Calculated properties

When Zn5CaS4Se2 in P3m1 is calculated with PBEsol, the mean clamped-ion dielectric constant is 6.128 and the static refractive index n(0) averaged over directions is 2.475.

When Rb2SeCl4IBr in I4mm is calculated with r2SCAN, the mean clamped-ion dielectric constant is 3.836, the static refractive index n(0) averaged over directions is 1.959 and the optical birefringence (extraordinary minus ordinary) is 0.226.

We ran PBEsol on ordered LiTlS0.5Te0.5Se in P1 (remark: doubtful) and found that its mean clamped-ion dielectric constant is 8.746 and its static refractive index n(0) averaged over directions is 2.957.

When Si2Se3O in C2 is calculated with PBEsol, the mean clamped-ion dielectric constant is 5.560, the directionally averaged lattice thermal conductivity κ_L at 300 K is 4.814 W/mK, the lattice thermal conductivity (κ_xx + κ_yy + κ_zz)/3 at 300 K with one isotope per element is 4.967 W/mK and the static refractive index n(0) averaged over directions is 2.358.

When AuRbF6 in R-3m is calculated with LDA, the mean clamped-ion dielectric constant is 2.484, the static refractive index n(0) averaged over directions is 1.576, the optical birefringence (extraordinary minus ordinary) is 0.038 and the lowest zone-center optical phonon frequency (negative if imaginary) is -66.15 1/cm.

When BiAlCaO in P63mc is calculated with PBEsol (remark: doubtful), the mean clamped-ion dielectric constant is 10.36, the directionally averaged lattice thermal conductivity κ_L at 300 K is 2.197 W/mK, the lattice thermal conductivity perpendicular to the c axis at 300 K is 2.178 W/mK, the phonon thermal conductivity along the c-axis at 300 K is 2.233 W/mK, the lattice thermal conductivity (κ_xx + κ_yy + κ_zz)/3 at 300 K with one isotope per element is 2.199 W/mK and the static refractive index n(0) averaged over directions is 3.219.

We ran SG4 on Ta2BaAs2O11 in R-3m ((11-20) plane strained biaxially by +2.4%) and found that its mean clamped-ion dielectric constant is 3.829 and its static refractive index n(0) averaged over directions is 1.957.

We ran r2SCAN on AlNaPo2 in I4/mcm and found that its mean clamped-ion dielectric constant is 8.163 and its static refractive index n(0) averaged over directions is 2.857.

When Pb2BO3Br in P321 is calculated with r2SCAN, the mean clamped-ion dielectric constant is 3.996, the static refractive index n(0) averaged over directions is 1.999 and the optical birefringence (extraordinary minus ordinary) is -0.006.

When Ca2SrAs2 in P-3m1 ((0001) plane strained biaxially by +2.4%) is calculated with PBEsol+D3(BJ), the mean clamped-ion dielectric constant is 7.623, the static refractive index n(0) averaged over directions is 2.761 and the optical birefringence (extraordinary minus ordinary) is 0.127.

When CdS in P42/mnm is calculated with r2SCAN+D4, the mean clamped-ion dielectric constant is 5.162 and the static refractive index n(0) averaged over directions is 2.272. Experiment gives CdS (P63mc) an electronic permittivity of 5.26. Experiment gives CdS (greenockite, P63mc) a refractive index of 2.506 (at 589 nm).

When GaInSSe2 in Cc is calculated with r2SCAN+D4, the mean clamped-ion dielectric constant is 5.005 and the static refractive index n(0) averaged over directions is 2.237.

When BiTlS2 in R-3m (1 GPa) is calculated with r2SCAN (remark: doubtful), the mean clamped-ion dielectric constant is 13.01, the directionally averaged lattice thermal conductivity κ_L at 300 K is 1.314 W/mK, the lattice thermal conductivity perpendicular to the c axis at 300 K is 1.438 W/mK, the phonon thermal conductivity along the c-axis at 300 K is 1.065 W/mK, the lattice thermal conductivity (κ_xx + κ_yy + κ_zz)/3 at 300 K with one isotope per element is 1.315 W/mK and the static refractive index n(0) averaged over directions is 3.606. In experiments on BiTlS2 (R-3m) at ambient pressure, the thermal conductivity is 0.875 W/(m K) (300 K).

We ran PBEsol on ordered Ba0.5Ca0.5Se in R-3m and found that its mean clamped-ion dielectric constant is 5.791, its static refractive index n(0) averaged over directions is 2.406 and its optical birefringence (extraordinary minus ordinary) is 0.024.

When ZnGePAs in Cc is calculated with PBEsol (remark: doubtful), the mean clamped-ion dielectric constant is 14.18 and the static refractive index n(0) averaged over directions is 3.766.

When ordered LiAl0.5In0.5Se2 in I-4 is calculated with SOGGA11, the mean clamped-ion dielectric constant is 4.854, the static refractive index n(0) averaged over directions is 2.203 and the optical birefringence (extraordinary minus ordinary) is 0.057.

We ran r2SCAN+D3(BJ) on Zn3BeSeTe2S in Pmm2 and found that its mean clamped-ion dielectric constant is 6.729 and its static refractive index n(0) averaged over directions is 2.594.

We ran r2SCAN on MgB2Se2S2 in Cm and found that its mean clamped-ion dielectric constant is 5.473 and its static refractive index n(0) averaged over directions is 2.339.

When Zn4Mg2Se4STe in P1 is calculated with r2SCAN+D3(BJ)-ATM, the mean clamped-ion dielectric constant is 5.660 and the static refractive index n(0) averaged over directions is 2.379.

We ran r2SCAN on TiAgNaRb2S4 in C222 (lattice fixed to that of Rb2NaAgTiSe4) and found that its mean clamped-ion dielectric constant is 3.484 and its static refractive index n(0) averaged over directions is 1.867.

When SnGaAgSe4 in I-4 is calculated with PBEsol (remark: doubtful), the mean clamped-ion dielectric constant is 9.773 and the static refractive index n(0) averaged over directions is 3.126.

We ran N12 on AlNaSe2 in I-42d and found that its mean clamped-ion dielectric constant is 4.661, its static refractive index n(0) averaged over directions is 2.159 and its optical birefringence (extraordinary minus ordinary) is 0.006.

When K4Ca4Bi3As in I4mm is calculated with PBEsol (remark: doubtful), the mean clamped-ion dielectric constant is 6.874 and the static refractive index n(0) averaged over directions is 2.622.

We ran PBEsol on MgRbSb in P4/nmm (1 GPa) (remark: doubtful) and found that its mean clamped-ion dielectric constant is 7.657 and its static refractive index n(0) averaged over directions is 2.767.